TaV2CN2 [P3m1] / DFT (PBEsol) / ρ(300 K): 22.5 uOhm cm
B1 barium selenide, ε_biax = +0.75% in the (001) plane / MS2 / E_strained − E_unstrained: 1.164 meV atom⁻¹ / direction-averaged in-plane stress σip (positive for tension): 0.706 GPa
hcp hafnium [P63/mmc], at 1 GPa / DFT (PBEsol) / lattice parameter a: 3.150 angstrom / c: 4.988 angstrom / volumetric mass density: 13.83 g cm⁻³ / nearest-neighbor distance averaged over all atoms: 3.087 angstrom / minimum first-shell distance around Hf: 3.087 angstrom / longest Hf–X distance (X = first-shell neighbor): 3.150 angstrom; vs experiment: Hf (P63/mmc) at ambient pressure: a = 3.19 Å (experimental value quoted from Kittel and Donohue); Hf (hexagonal, P63/mmc) at ambient pressure: density 13.31 g/cm³ (298 K)
VWCN [P3m1] / DFT (PBEsol) / density of states within about 0.2 eV of the Fermi energy: 0.200 states/eV per atom / ⟨vF⟩: 2.878 10⁵ m/s / G_Hill: 270.8 GPa / Hill-averaged Young's modulus: 652.5 GPa / elastic stiffness c11: 690.4 GPa / elastic stiffness c12: 219.7 GPa
Au2PdSn [P-6m2] / MACE-MPA-0 (machine-learned potential) / minimum optical phonon frequency ω_min at the Γ point (imaginary modes negative): 67.57 cm^-1
ordered Mg0.5Zn0.5Se [R-3m] / GLLB-SC (remark: doubtful) / reciprocal of the direction-averaged inverse hole effective mass: 0.583 mₑ
rock-salt potassium chloride / PBE+D3(BJ) / G_Hill: 10.10 GPa / Hill-averaged Young's modulus: 25.66 GPa / elastic stiffness c11: 45.68 GPa / elastic stiffness c12: 5.06 GPa / elastic stiffness c44: 6.07 GPa; vs experiment: shear modulus 9.9 GPa (single crystal, geometric mean [C44(C11-C12)/2]^1/2 from single-crystal stiffnesses), Young's modulus 24 GPa (single crystal, 298 K, forged), C11 40.5 GPa (298 K, isothermal), C12 6.9 GPa (295 K), C44 6.33 GPa (NaCl structure, single crystal, ultrasonic pulse superposition)
NbMo [Pm-3m] / RPBE (remark: doubtful: it includes the strain energy of another functional's geometry) / alloy formation energy referenced to the Im-3m phases of molybdenum and niobium: -120.2 meV atom⁻¹